First-principles data

- TiPt2S5Se (P3m1), +2% biaxial strain in the (0001) plane: r2SCAN+D3(BJ) unit-cell parameter a 3.597 Å, unit-cell edge length c 15.76 Å, D_calc 6.371 g/cm3, mean nearest-neighbour (NN) spacing 2.427 Å, shortest bond length from Ti to its first coordination sphere 2.439 Å, distance from Ti to its farthest first-shell neighbor 2.584 Å
- CuMgSe4Zn2 (I-42m): r²SCAN unit-cell parameter a 5.647 Å, unit-cell edge length c 11.54 Å, D_calc 4.825 g/cm3, mean nearest-neighbour (NN) spacing 2.431 Å, shortest bond length from Cu to its first coordination sphere 2.397 Å, distance from Cu to its farthest first-shell neighbor 2.397 Å
- C4H12Ag2N4O8Pt (P21/c): HSE06+D3 unit-cell parameter a 3.692 Å, b 9.007 Å, unit-cell edge length c 20.23 Å, D_calc 3.304 g/cm3, mean nearest-neighbour (NN) spacing 1.208 Å, angle between the a and c axes of the conventional cell 101.9 °
- Co2O4PdSi (Fmm2), -1.5% equibiaxial strain in (001): r²SCAN unit-cell parameter a 6.506 Å, b 6.539 Å, unit-cell edge length c 8.735 Å, D_calc 5.656 g/cm3, mean nearest-neighbour (NN) spacing 1.786 Å, shortest bond length from O to its first coordination sphere 1.630 Å
- indium(III) fluoride (InF3) (R-3c), +1.5% equibiaxial strain in (0001): PBEsol (remark: doubtful) unit-cell parameter a 5.425 Å, unit-cell edge length c 14.42 Å [observed: unstrained InF3 (VF3 type, R-3c): a = 5.419, c = 14.43 Å]
- CoFe2Se4 (C2/m): PBEsol unit-cell parameter a 11.76 Å, b 3.467 Å, unit-cell edge length c 5.917 Å, D_calc 7.556 g/cm3, mean nearest-neighbour (NN) spacing 2.345 Å, angle between the a and c axes of the conventional cell 117.5 ° [observed: b = 3.53 Å (X-ray diffraction, on the paper's own axes)]
- Al3Co4Ti (I4/mmm), pressure: 9 GPa: r²SCAN unit-cell parameter a 3.984 Å, unit-cell edge length c 11.32 Å, D_calc 6.739 g/cm3, mean nearest-neighbour (NN) spacing 2.430 Å, shortest bond length from Co to its first coordination sphere 2.423 Å, distance from Co to its farthest first-shell neighbor 2.452 Å
- AlC2RuZr4 (P-6m2), pressure: 8 GPa: r²SCAN unit-cell parameter a 3.227 Å, unit-cell edge length c 13.93 Å, D_calc 6.833 g/cm3, mean nearest-neighbour (NN) spacing 2.418 Å, shortest bond length from Ru to its first coordination sphere 2.756 Å, distance from Ru to its farthest first-shell neighbor 2.756 Å
- HfO8Zr3 (P1): r²SCAN unit-cell parameter a 5.059 Å, b 5.084 Å, unit-cell edge length c 5.271 Å, D_calc 7.107 g/cm3, mean nearest-neighbour (NN) spacing 2.066 Å
- zinc silicate-II, pressure: 2.5 GPa: HSE06 unit-cell parameter a 7.006 Å, unit-cell edge length c 6.447 Å, D_calc 4.678 g/cm3, mean nearest-neighbour (NN) spacing 1.727 Å [observed: Zn2SiO4 (I-42d) at ambient pressure: a = 7.007, c = 6.464 Å (diffraction structure refinement); Zn2SiO4 (willemite, R-3) at ambient pressure: density = 4 g/cm³ (specific gravity)]
- Ge2Hf2PTiZr3 (Amm2), Amm2 chemical order, 67% hetero-pairs: r²SCAN unit-cell parameter a 3.753 Å, b 12.47 Å, unit-cell edge length c 7.160 Å, D_calc 8.472 g/cm3, mean nearest-neighbour (NN) spacing 2.693 Å
- BaPt2Sn6Sr (Amm2): r²SCAN unit-cell parameter a 6.933 Å, b 6.944 Å, unit-cell edge length c 11.11 Å, D_calc 8.245 g/cm3, mean nearest-neighbour (NN) spacing 2.842 Å
- GaRhZn2 (P21/m), +1% equibiaxial strain in (001): r²SCAN unit-cell parameter a 5.249 Å, b 4.175 Å, unit-cell edge length c 5.276 Å, D_calc 8.862 g/cm3, mean nearest-neighbour (NN) spacing 2.508 Å, shortest bond length from Zn to its first coordination sphere 2.436 Å
- GeMo2Ni2Si3 (P4mm): r²SCAN unit-cell parameter a 3.036 Å, unit-cell edge length c 11.18 Å, D_calc 7.510 g/cm3, mean nearest-neighbour (NN) spacing 2.528 Å
- P4Sr3Zn2 (C2/m): PBEsol unit-cell parameter a 15.61 Å, b 4.150 Å, unit-cell edge length c 6.675 Å, D_calc 4.308 g/cm3, mean nearest-neighbour (NN) spacing 2.605 Å, angle between the a and c axes of the conventional cell 112.7 °
- Ge5Si10C (P3m1), +2% biaxial strain in the (0001) plane: r²SCAN unit-cell parameter a 3.879 Å, unit-cell edge length c 25.05 Å, D_calc 3.337 g/cm3, mean nearest-neighbour (NN) spacing 2.319 Å, shortest bond length from Si to its first coordination sphere 1.926 Å, distance from Si to its farthest first-shell neighbor 2.424 Å